We ran r2SCAN+rVV10 on Cs3MgICl4 in No. 140 and found that its theoretical smallest direct gap is 4.61 eV.
We ran PBE on Li2BaIr3 in P6/mmm and found that its maximum on-site magnetic moment is 0.44 Bohr magnetons, its saturation magnetization is 0.00 T, its magnitude of the spin polarization at the Fermi level is 0.0 % and its energy of the lowest non-ferromagnetic order relative to the ferromagnetic state is -2 meV per magnetic atom.
When KTl2O2F3 in No. 63 is calculated with PBE, the formation enthalpy is -1.51 eV atom⁻¹.
When KLiS in No. 129 is calculated with r2SCAN, the magnetic moment is 0.00 μ_B/atom.
When GaAs doped to 10^19.49 cm⁻³ with beryllium, grown at 1000 °C in 10^−1 bar of hydrogen with the anion chemical potential a fraction 0.5 of the way from the anion-poor to the anion-rich limit, and subsequently annealed at 475 °C is calculated with r2SCAN, the log₁₀ of the valence-band hole concentration in cm⁻³ is 19.49, the log₁₀ of the concentration of compensating charges in cm⁻³ is 14.17, the log10 of the solubility limit in cm⁻³ is 20.77 and the supersaturation of the dopant is -0.769 eV.
When BaBe2N2 in I4/mcm is calculated with r2SCAN+rVV10, the magnetic moment is 0.00 μ_B/atom.
We ran r2SCAN+rVV10 on the (100) surface plane of La4Sn3Sb8 in No. 12 and found that its work function Φ is 4.60 eV.
We ran PBEsol Born-Oppenheimer dynamics on Tl knocked out of GaSb at −1.2% strain and found that its threshold displacement energy (TDE) is 7.42 eV.
We ran r2SCAN on B11 TiAu in No. 129 and found that its magnetic moment is 0.00 μ_B/atom.
When TmZnIn in P63mc is calculated with r2SCAN, the cell volume per atom is 21.7 Å^3/atom.
We ran r2SCAN+D4 on the (001) surface plane of CuKrI in No. 129 and found that its surface energy γ is 0.05 J/m².
When CsTc2P2 in No. 139 is calculated with PBE, the magnetic moment is 0.00 μ_B/atom.
We ran r2SCAN on Ca2PI in R-3m and found that its cell volume per atom is 29.8 Å^3/atom. Measurements on it find a volume of 29.75 Å³/atom (diffraction).
When Sc2NBr2 in No. 166 is calculated with rev-vdW-DF2, the formation enthalpy is -1.84 eV atom⁻¹.
We ran PBEsol on InSe: monolayer InSe with 1 F and 2 O added, structure 2264e0 and found that its energy difference ΔE with respect to the starting configuration is -4.30 eV.
When the (102) surface plane of CsAu4Sn3 in No. 123 is calculated with PBE, the work function Φ is 3.66 eV.
We ran HSE (32% exact exchange) on Al28Ga20N48 doped with sulfur and found that its ΔE_mix (unstrained binary reference) is 11 meV per cation.
We ran r2SCAN on WS2 with Nb impurities at 10^20.7 cm⁻³, grown at 800 °C under conditions corresponding to 0.7 on a scale from anion-poor (0) to anion-rich (1) (remark: an upper limit) and found that its log₁₀ of the concentration of compensating charges in cm⁻³ is 12.
We ran RPBE on Ag3Pd on Ag(111) at 40 °C and found that its center of the d band is -3.73 eV, its lowest swap energy with the first subsurface layer is -0.19 eV and its ΔE for CO adsorption is -0.948 eV.
When PdPb2 in Fm-3m is calculated with r2SCAN+rVV10, the magnetic moment is 0.00 μ_B/atom.
When Ba2Rh3Cu in No. 166 is calculated with r2SCAN (remark: the magnetic order is undecided), the maximum on-site magnetic moment is 0.45 Bohr magnetons, the saturation magnetization is 0.00 T, the magnitude of the spin polarization at the Fermi level is 0.0 % and the energy of the lowest non-ferromagnetic order relative to the ferromagnetic state is -1.9 meV per magnetic atom.
We ran r2SCAN on Ba2CuNiN2 in No. 11 and found that its maximum on-site magnetic moment is 0.51 Bohr magnetons, its saturation magnetization is 0.00 T and its energy of the lowest non-ferromagnetic order relative to the ferromagnetic state is -24 meV per magnetic atom.
When Ca5YPt2 in No. 2 is calculated with r2SCAN, the magnetic moment is 0.00 μ_B/atom.
We ran LDA on the HfN metal gate on 1.8 nm of HfO2 over 0.7 nm of SiO2 with 2 aluminum atom(s) in the capping plane and with 3 oxygen-plane and 4 contact-plane sites vacant and found that its VT is 0.335 V, its base-10 logarithm of the gate leakage current density is -4.06 A/cm², its metal gate EWF is 4.54 eV and its interfacial separation energy is 7.42 J/m².